trigonal Zn2CaSb2(11-20) surface (P-3m1), 8.8 Å thick film | DFT (PBEsol) | VBM depth below vacuum: 4.0 eV
VF4, O substituting for F (1-fold site) in a sheet, 12.5% O | HSE06 hybrid DFT | VBM depth below vacuum: 10.0 eV
zinc-blende InSb (F-43m), (110) surface, 9.2 Å film | revPBE | VBM depth below vacuum: 4.4 eV [experimental value: ionisation energy 4.77 eV (single crystal, (110) face, photoelectric threshold)]
BSb (Fmm2), sheet, 1 layer | rev-vdW-DF2 | VBM depth below vacuum: 4.7 eV
tetragonal ZnCd2S2Se(100) surface (I-4m2), 6.1 Å thick film | r2SCAN+D4 | VBM depth below vacuum: 5.8 eV
monoclinic HfSSe (Cm), nanosheet, 2 ML | PBE+D3(BJ) | VBM depth below vacuum: 5.7 eV
orthorhombic NbScSi2(100) surface (Pmn2_1), 3.7 Å thick film | DFT (PBEsol) | VBM depth below vacuum: 4.2 eV
monoclinic ordered In0.4Ga0.6As(100) surface (C2), 9.2 Å thick film | DFT (PBEsol) | VBM depth below vacuum: 4.7 eV
alpha-quartz SiO2 (P3121), (0001) surface, 7.3 Å film | DFT (PBE) | VBM depth below vacuum: 8.5 eV [experimental value: SiO2 (amorphous): ionisation energy 9.4 eV]
cubic KCsS(110) surface (F-43m), 8.2 Å thick film | RPBE | VBM depth below vacuum: 2.6 eV
GeBiSbTe4 (R3m), sheet, 1 layer | HSE06 hybrid DFT (remark: doubtful) | VBM depth below vacuum: 5.5 eV
trigonal ordered MgS0.5Se0.25Te0.25(11-20) surface (P3m1), 10.5 Å thick film | HSE06 hybrid DFT | VBM depth below vacuum: 6.1 eV
BiSbS3 (C2/m), sheet, 2 layers | HSEsol | VBM depth below vacuum: 6.2 eV
monoclinic ordered WSe0.5Te1.5 (C2/m), nanosheet, 2 ML | HSE06@PBE | VBM depth below vacuum: 4.6 eV
orthorhombic SnS(010) surface (Pnma), 8.1 Å thick film | DFT (PBE) | VBM depth below vacuum: 5.1 eV [experimental value: SnS (Pnma): ionisation energy 4.71 eV (single crystal, 300 K, XPS)]
rhombohedral MoSeTe (R3m), nanosheet, 1-layer-thick film | PBE+D3(BJ) (remark: doubtful) | VBM depth below vacuum: 4.7 eV
cubic AlN(110) surface (F-43m), 6.2 Å thick film | DFT (PBE) | VBM depth below vacuum: 5.7 eV [experimental value: AlN (P63mc): ionisation energy 9.5 eV (air-exposed epitaxial film, unchanged after sputter and anneal, synchrotron ARUPS)]
tetragonal ordered Sr0.5Ca0.5Te(110) surface (P4/mmm), 12.9 Å thick film | PBEsol+D3(BJ) | VBM depth below vacuum: 4.4 eV
trigonal SnSSe (P3m1), nanosheet, 2 ML | r2SCAN+D3(BJ) | VBM depth below vacuum: 6.5 eV
LiBeAs (P4/nmm), (100) surface, 7.5 Å film | DFT (PBE) | VBM depth below vacuum: 4.0 eV
Sn2Pb2S3O, nanosheet | DFT (PBE) | VBM depth below vacuum: 4.3 eV
TiSnO4 (I-4m2), (100) surface, 3.8 Å film | r2SCAN meta-GGA | VBM depth below vacuum: 8.1 eV
monoclinic SnHfO4(001) surface (P2_1/c), 8.0 Å thick film | PBE0@PBE | VBM depth below vacuum: 8.2 eV
3R-MoS2, nanosheet, 2 ML | PBE+D3(BJ) (remark: doubtful) | VBM depth below vacuum: 5.4 eV [experimental value: MoS2 (2H monolayer, P63/mmc): ionisation energy 6.02 eV (monolayer, UPS)]